Computed values

[r2SCAN+D3] Sn3MgCs2Se8 [P2_12_12_1]: lattice parameter a = 7.945 Å, cell length b = 12.740 Å, c-axis length = 18.534 Å [lab value: a = 7.905, b = 12.766, c = 18.474 Å (293 K, diffraction, on the paper's own axes)]
[DFT (PBE)] ceria (CeO2) [Fm-3m]: lattice parameter a = 5.464 Å [lab value: a = 5.411 Å (fluorite, powder, after six TPR/OSC redox cycles, XRD)]
[r2SCANh] SrIn2O4 (strontium indate) [Pnma]: E_f = -2.24 eV atom⁻¹
[PET-OMat, harmonic, on a structure that the potential relaxed and DFT didn't] germanium-I: frequency of the q = 0 transverse optical mode = 277 cm⁻¹, long-wavelength LO phonon frequency ω_LO = 277 cm⁻¹ [lab value: zone-centre TO phonon = 300.6 cm⁻¹ (crystalline Ge, Raman), zone-centre LO phonon = 37 meV (300 K)]
[G0W0 from r2SCAN] Mo4Y2O15 [P2_1/c], geometry: r2SCAN: calculated band gap = 5.75 eV [lab value: band gap = 3.5 eV (monoclinic, powder, UV-vis diffuse reflectance)]
[hybrid DFT (HSE06)] Au3Y [Pmmn]: lattice parameter a = 5.023 Å, cell length b = 6.148 Å, c-axis length = 5.135 Å
[PBE0] CsSnI3 (cesium tin iodide) [Pnma], lattice parameters and atomic positions from r2SCAN+rVV10 (remark: it relaxed far from the starting structure): calculated smallest direct gap = 1.63 eV
[DFT (LDA)] AlBr3 [P21/c]: mean atomic volume = 29.2 Å^3/atom [lab value: volume = 34.16 Å³/atom (293 K, diffraction)]
[DFT (LDA)] ilmenite nickel titanate: maximum Gamma-point phonon wavenumber with the LO-TO correction = 660 cm⁻¹
[optB88-vdW] cubic diamond (carbon) (remark: the same as without the splitting, since it has no polar mode): maximum Gamma-point phonon wavenumber with the LO-TO correction = 1288 cm⁻¹ [lab value: zone-centre LO phonon = 1332 cm⁻¹ (diamond)]
[B3LYP] chalcopyrite-type zinc germanium phosphide: maximum Gamma-point phonon wavenumber with the LO-TO correction = 389 cm⁻¹
[BLYP] NaCl-type lithium bromide: lattice parameter a = 5.620 Å [lab value: a = 5.5 Å (rock-salt, powder X-ray diffraction)]
[r2SCANh] Ba4B11O20F [Cmc21]: calculated smallest direct gap = 6.46 eV
[DFT (PBE)] NdB4 (neodymium tetraboride) [P4/mbm]: E_f = -0.56 eV atom⁻¹ [lab value: formation enthalpy = -266 kJ/mol (give or take 0.016, at 298 K)]
[AM05] W2BiSmO9 [Pnma]: mean atomic volume = 14.2 Å^3/atom [lab value: volume = 14.09 Å³/atom (293 K, diffraction)]
[HSEsol] Heusler Pd2HfAl [Fm-3m]: E_f = -0.96 eV atom⁻¹